Calculated properties

With r2SCAN+U, we obtain for monoclinic La2NiInO6 (space group No. 11) a total magnetic moment per atom of 0.00 μ_B/atom.
Calculations on RbLi3TiS4 (space group P-43m) with HSEsol yield a computed VBM–CBM gap of 3.91 eV.
With DD-r2SCANH, we obtain for hexagonal ScF3 (space group No. 182) a computed VBM–CBM gap of 12.70 eV.
With r2SCAN+rVV10, we obtain for monoclinic BiPtS3 (space group No. 11) a ρ of 7.48 g/cc, an energy relative to competing phases of 62 meV per atom and an atomization energy per atom of 3.98 eV/atom.
With r2SCAN+rVV10, we obtain for AgInO(AsO4) (space group P21/c) an atomic volume of 14.8 Å³/atom.
With r2SCAN+rVV10, we obtain for triclinic Ga2O2(SeO3) (space group No. 1) a computed lowest direct bandgap of 4.00 eV.
With r²SCAN, we obtain for B2S3 (space group Cm) an atomic volume of 25.7 Å³/atom. Experimentally, B2S3 (P21/c) has a volume of 20.04 Å³/atom (diffraction).
With r²SCAN, we obtain for hexagonal Mn6InSb (space group No. 187) a ρ of 6.97 g/cc, an energy relative to competing phases of 59 meV per atom, an atomization energy per atom of 3.06 eV/atom and a total DOS at the Fermi energy of 0.69 per eV per atom.